## Be3Al2Si6O18 (P6/mcc)
optB86b-vdW results
a-axis length: 9.279 Å
c-axis lattice parameter: 9.253 Å
lab value: a = 9.215 Å (beryl, 298 K, X-ray diffraction)

## K2Ce(PO4)2 (I4_1/amd)
BEEF-vdW results
a-axis length: 6.965 Å
c-axis lattice parameter: 17.905 Å
lab value: a = 7.032, c = 16.68 Å (diffraction)

## half-Heusler HfCoSb
PBE+U results
a-axis length: 6.065 Å
lab value: a = 6.04 Å

## NbBr5 (P-1)
optB86b-vdW results
a-axis length: 6.482 Å
b-axis lattice constant: 7.064 Å
c-axis lattice parameter: 9.610 Å
unit cell angle ∠(b, c): 108.95 degrees
unit cell parameter beta: 90.88 degrees
unit cell angle ∠(a, b): 116.16 degrees

## K2Mo3O10 (C2/c)
r²SCAN+rVV10 results
a-axis length: 13.835 Å
b-axis lattice constant: 7.788 Å
c-axis lattice parameter: 8.843 Å
unit cell parameter beta: 99.30 degrees

## rutile MgF2 (P42/mnm)
vdW-DF3-opt2 results
a-axis length: 4.649 Å
c-axis lattice parameter: 3.069 Å
lab value: a = 4.628 Å (X-ray diffraction)

## delta-TiH2 (Fm-3m)
DFT-r2SCAN results
a-axis length: 4.405 Å
lab value: a = 4.453 Å (powder, 295 K, X-ray diffraction)

## KEuPSe4 (P21/m)
DFT (LDA) results
a-axis length: 6.567 Å
b-axis lattice constant: 6.715 Å
c-axis lattice parameter: 8.793 Å
unit cell parameter beta: 108.11 degrees
lab value: a = 6.847, b = 6.952, c = 9.044 Å (crystal structure refinement, on the paper's own axes)

## EuSe2 (I4/mcm)
DFT-PBE results
a-axis length: 6.372 Å
c-axis lattice parameter: 7.697 Å
lab value: a = 6.396, c = 7.859 Å (tetragonal, single crystal, 273 K, single-crystal X-ray diffraction)

## zircon-type LuVO4 (I4_1/amd)
r²SCAN+D3 results
a-axis length: 6.995 Å
c-axis lattice parameter: 6.203 Å
lab value: a = 7.024, c = 6.229 Å (single crystal, 296 K, single-crystal XRD)

## orthorhombic SiP (Cmc21)
SCAN results
a-axis length: 3.514 Å
b-axis lattice constant: 20.486 Å
c-axis lattice parameter: 14.297 Å
lab value: a = 3.526, b = 20.563, c = 13.666 Å (293 K, diffraction, on the paper's own axes)

## Au2HfAl (Fm-3m)
rVV10 results
a-axis length: 6.664 Å
lab value: a = 6.55 Å (Cu2AlMn type, from two-phase alloy of this nominal composition, X-ray powder diffraction)

## CsAg5Te3 (P4_2/mnm)
SCAN results
a-axis length: 14.671 Å
c-axis lattice parameter: 4.555 Å
lab value: a = 14.67, c = 4.6 Å

## Na2SrGeS4 (R3c)
BEEF-vdW results
a-axis length: 23.893 Å
c-axis lattice parameter: 7.030 Å
lab value: a = 23.543, c = 6.946 Å (296 K, diffraction)

## AuI (P42/ncm)
rVV10 results
a-axis length: 4.368 Å
c-axis lattice parameter: 13.905 Å
lab value: a = 4.36 Å (AuI type, tetragonal)

## MnGeO3 (Pbca)
PBE0 results
a-axis length: 5.489 Å
b-axis lattice constant: 19.312 Å
c-axis lattice parameter: 9.323 Å
lab value: a = 5.437, b = 19.245, c = 9.228 Å (diffraction, on the paper's own axes)